Computed values

Sn<sub>4</sub>Si (space group P3) was studied in r2SCAN meta-GGA, where its volume equals 31.9 Å3/atom.

Within HSE06 hybrid DFT, Cu<sub>3</sub>VO<sub>6</sub> (space group P-1) is found to have a calculated band gap of 1.67 eV.

Cu<sub>2</sub>GeSb<sub>2</sub>S<sub>6</sub> (space group C2) was studied in HSE06 hybrid DFT, where its calculated band gap equals 1.02 eV.

Within r2SCAN meta-GGA, HfBeSi (space group P6<sub>3</sub>/mmc) is found to have a volume of 14.0 Å3/atom.

Within r2SCAN meta-GGA, Mn<sub>5</sub>AgGe<sub>4</sub> (space group P4/nmm) is found to have a volume of 16.3 Å3/atom.

Within r2SCAN meta-GGA, Na<sub>2</sub>Mg<sub>6</sub>(CO<sub>3</sub>)<sub>7</sub> (space group P-3c1) (species: CO2, start: crystal) is found to have a first-stage gravimetric CO<sub>2</sub> release capacity of 36 %.

Ti<sub>3</sub>Nb<sub>2</sub>Mn<sub>5</sub> (space group Amm2) was studied in r2SCAN meta-GGA, where its volume equals 15.0 Å3/atom.

Within r2SCAN meta-GGA, the (0001) facet of Cr<sub>2</sub>GeB (space group P6<sub>3</sub>/mmc) is found to have an E<sub>surf</sub> of 2.04 J/m².

Within r2SCAN+U, MgVO<sub>3</sub> (space group Cmcm) is found to have a volume of 13.9 Å3/atom. In the lab, MgVO3 (Cmmm) shows a volume of 13.88 Å³/atom (diffraction).

Ni<sub>6</sub>FeO<sub>7</sub> (space group P6<sub>3</sub>/mmc) was studied in a test of r2SCAN+U's magnetic order (no splitting calculated) (remark: not an altermagnet), where its average altermagnetic spin splitting (HSE06) equals 0.000 eV.

Within r2SCAN+U, Hf<sub>2</sub>TiO<sub>5</sub> (space group Cmcm) is found to have a volume of 13.7 Å3/atom.

Within r2SCAN+U, Cu2MnTiO6 (space group P-3m1) (remark: the magnetic order is undecided) is found to have a largest atomic magnetic moment of 3.50 μ_B, a magnetization of 0.17 T, a magnitude of the spin polarization at the Fermi level of 56 % and an energy gain of the FM state over the most stable alternative spin configuration of 0.0 meV per magnetic atom.

Within r2SCAN meta-GGA, the (11-1) surface of Cu4ZrTi2O8 (space group P2/m) is found to have an E<sub>surf</sub> of 0.64 J/m².

Within r2SCAN meta-GGA, Zr<sub>2</sub>RuO<sub>6</sub> (space group I4/mmm) is found to have a calculated density of 6.99 g/cc, a decomposition energy ΔE<sub>d</sub> (compound minus competing phases) of 207 meV atom⁻¹ and a cohesive energy per atom of 6.54 eV per atom.

Within r2SCAN+rVV10, Bi<sub>14</sub>Fe<sub>12</sub>O<sub>39</sub> (space group C2) is found to have a noncollinear (NCL) energy gain ΔE vs. the lowest collinear (CL) state of 0.0 meV per magnetic atom, a noncollinear stabilization energy with the crystal structure held fixed of 0.0 meV per magnetic atom, an energy gain of noncoplanar order over the lowest coplanar or collinear state of 0.0 meV per magnetic atom, an E(trial's own order) − E(lowest order found, collinear or not) of 0.0 meV per magnetic atom, a net magnetic moment per magnetic atom with unconstrained spin directions of 0.00 μ_B and a net magnetization after relaxing the spin orientations of 0.00 T.

RbPbCl3 (space group Cmcm) was studied in r2SCAN+rVV10, where its total magnetic moment per atom equals 0.00 μB per atom.

LiVOF3 (space group P-1) was studied in r2SCAN+U+rVV10 (remark: the magnetic order is undecided), where its total magnetic moment per atom equals 0.17 μB per atom.

Within r2SCAN meta-GGA, La<sub>2</sub>TiAu<sub>4</sub>O<sub>2</sub> (space group P2<sub>1</sub>/m) is found to have a formation energy from the elements of -1.73 eV per atom.

Within r2SCAN meta-GGA, Fe<sub>3</sub>CoAl<sub>4</sub> (space group P4/mmm) is found to have a modulus of elasticity in shear of 99 GPa and a Young's modulus of elasticity of 242 GPa.

Within r2SCAN meta-GGA, Li<sub>3</sub>ScNi<sub>2</sub> (space group P3) is found to have a total magnetic moment per atom of 0.00 μB per atom.

SrCu3O3 (space group Cmmm) was studied in r2SCAN meta-GGA, where its calculated density equals 5.98 g/cc, its decomposition energy ΔE<sub>d</sub> (compound minus competing phases) equals 28 meV atom⁻¹, its cohesive energy per atom equals 4.44 eV per atom and its electronic DOS g(E<sub>F</sub>) equals 0.10 per eV per atom.

The (010) facet of Fe<sub>2</sub>O<sub>3</sub> (space group Cmc2<sub>1</sub>) was studied in r2SCAN+U, where its E<sub>surf</sub> equals 0.98 J/m². Measurements on Fe2O3 (R-3c) find a mean surface energy of 1.35 J/m² (300 K).

CuFeO<sub>2</sub> (space group I4<sub>1</sub>/amd) was studied in r2SCAN+U, where its calculated band gap equals 0.63 eV. In experiments on CuFeO2 (delafossite, R-3m), the band gap is 1.5 eV (indirect, approximate).

Within r2SCAN+U+rVV10, CoThCl<sub>6</sub> (space group Pnna) is found to have a calculated density of 3.40 g/cc and a decomposition energy ΔE<sub>d</sub> (compound minus competing phases) of 65 meV atom⁻¹.